1. cubic UN: vdW-DF2 mean atomic volume 15.9 Å³/atom [observed: volume 14.56 Å³/atom (diffraction)]